DFT results

Formula & Space group & System & Method & Result & experiment \\
\hline
Rb3Ge2I2Br5 & Fmm2, no. 42 & - & r²SCAN+rVV10 & average volume per atom 36.2 A^3/atom & - \\
BaPb2O3 & R-3m, no. 166 & - & r²SCAN & hole effective mass in the heaviest direction 1.20 m_e; vertical energy spacing from the valence band edge to the next band below 0.77 eV; closest approach in energy of the next band to the lowest conduction band in the vicinity of the CBM 0.00 eV; minimum energy spacing between the highest and second-highest valence bands near the band edge 0.69 eV; energy separation between the CBM and the opposite-spin conduction band edge 0.00 eV; magnitude of the exchange splitting of the valence band edge 0.00 eV & - \\
Li3Pt2F & R-3m & wavelength: 633, thickness: 10 & r²SCAN+rVV10 & CIELAB a* 0.00; b* 7; C* 7; integrated solar absorptance A_sol of an optically flat surface 41 %; light transmittance τv for a 10-nm-thick layer 61 %; photon-energy span of the hyperbolic band 1.45 eV & - \\
SrY4As4 & I4/mmm, no. 139 & - & r²SCAN & average volume per atom 28.0 A^3/atom & - \\
LuAuSi & P-6m2, no. 187 & - & r²SCAN & magnetic moment per atom 0.00 μB/atom & - \\
Ag3TeBr & R3 & - & HSE06 & calculated energy band gap 1.68 eV & - \\
YThSbTe & P4/mmm, no. 123 & - & r²SCAN & density ρ 7.63 g/cc; energy relative to competing phases 44 meV per atom; cohesive energy of the solid 5.02 eV per atom; N(EF) 0.70 per eV per atom & - \\
InAlTeO6 & P312, no. 149 & - & DD-r²SCANH with spin-orbit coupling & DD-r2SCANH minimum direct gap minus fundamental gap 0.14 eV & - \\
Hg2Si2O5 & C2 & - & HSE06 & calculated energy band gap 4.26 eV & - \\
Ni6Be2H3 & P4/mmm, no. 123 & - & r²SCAN & room-temperature resistivity 7.7 uOhm cm & - \\
NaTh2N3 & Immm, no. 71 & - & PBEsol & static dielectric constant ε0 48.3 & - \\
Sc3RuC4 & Immm, no. 71 & - & r²SCAN & frequency of the highest optical mode at q = 0 neglecting LO–TO splitting 1146 1/cm; min. optical phonon freq. 188 1/cm; root-mean-square vibrational frequency 482 1/cm & - \\
LuInGa2O6 & P-1, no. 2 & start: r²SCAN & G₀W₀@r²SCAN & G0W0-corrected r2SCAN minimum direct band gap 4.74 eV; lowest direct bandgap relative to the fundamental bandgap (one-shot GW from r2SCAN) 0.11 eV & - \\
TiMnAs & Pnma, no. 62 & - & r²SCAN & calculated energy band gap 0.00 eV & - \\
cubic perovskite PbMoO3 & Pm-3m & - & r²SCAN & photon-energy span of the hyperbolic band 0.72 eV; C* 21; color coordinate L* 62; CIELAB a* 0.00; b* 21; smallest principal plasma frequency ħω_p 1.99 eV & - \\
MgSeS & P213, no. 198 & - & r²SCAN+rVV10 & magnetic moment per atom 0.00 μB/atom & - \\
RbAlMo2O8 & P-3m1 & - & r²SCAN+rVV10 & density ρ 3.69 g/cc; energy relative to competing phases -9 meV per atom; cohesive energy of the solid 5.73 eV per atom & - \\
Ca2SnGe3Te6 & Pm, no. 6 & - & rev-vdW-DF2 & ferroelectric double-well depth 19.4 meV per atom; barrier height ΔE for switching the polarization from +P to −P 19.4 meV per atom & - \\
β-lithium aluminum hydride & - & - & r²SCAN & average volume per atom 8.9 A^3/atom & LiAlH4 (P21/c): volume = 11.47 Å³/atom (diffraction) \\
BaSn & Pm-3m, no. 221 & - & r²SCAN+rVV10 & photon-energy span of the hyperbolic band 0.00 eV; C* 10; color coordinate L* 79; CIELAB a* 9; b* 5; smallest principal plasma frequency ħω_p 5.15 eV & - \\
BaMgAsH & P3m1, no. 156 & - & r²SCAN & hydrostatic piezoelectric strain constant 18.6 pC/N; lowest eigenvalue of the piezoelectric strain tensor d_3jk (field along polar axis 3) -4.2 pC/N; maximum shear piezoelectric coefficient over all crystal orientations 30.1 pC/N; maximum thickness-shear mode (TSM) coupling k² 14.3 % & - \\
Hg3SnF6 & P21/c & - & r²SCAN & ΔHf -1.92 eV per atom & - \\
NbTe2 & R-3m & - & r²SCAN+rVV10 & density ρ 6.97 g/cc; energy relative to competing phases 38 meV per atom; cohesive energy of the solid 4.44 eV per atom; N(EF) 0.58 per eV per atom & NbTe2 (hexagonal): density = 7.6 g/cm³ (298 K) \\
KGeIF2 & P21/m, no. 11 & - & r²SCAN & density ρ 3.31 g/cc; energy relative to competing phases 62 meV per atom; cohesive energy of the solid 3.58 eV per atom & - \\
Ca2LaN2 & P-3m1 & - & r²SCAN & density ρ 3.69 g/cc; energy relative to competing phases 15 meV per atom; cohesive energy of the solid 4.67 eV per atom; N(EF) 0.16 per eV per atom & - \\
NbNi4Ga4 & P63/mmc, no. 194 & - & r²SCAN & modulus of elasticity in shear 78 GPa; E 202 GPa & - \\
TiCuBe2 & Fm-3m, no. 225 & - & r²SCAN+rVV10 & ΔHf -0.10 eV per atom & - \\
Lu2MgSe4 & Fd-3m, no. 227 & - & r²SCAN & ε∞ 5.71 & - \\
Na5BiO5 & C2/m, no. 12 & - & r²SCAN & conduction-band density of states effective mass 0.43 m_e; effective electron mass mn* in the direction of lowest mass 0.37 m_e; effective electron mass mn* in the direction of largest mass 0.50 m_e; energy separation to the next conduction band at the CBM 2.89 eV; hole density-of-states effective mass 16.40 m_e; minimum eigenvalue of the hole effective-mass tensor 3.25 m_e & - \\
Li4Bi2Te & I4/mmm, no. 139 & - & r²SCAN, for the best-conducting or the mean polarisation & lowest plasmon energy (best-conducting or mean polarization) 12.98 eV & - \\
FeAs2 & Pnnm & temperature: 300 & Boltzmann equation in PET-OMAD (on a structure that the potential relaxed and DFT didn't) & thermal-conductivity-weighted median phonon mean free path at 300 K from the BTE with a machine-learning interatomic potential 45.3 nm & - \\
K4Na2O & I4/mmm, no. 139 & - & r²SCAN+rVV10 & average volume per atom 43.4 A^3/atom & - \\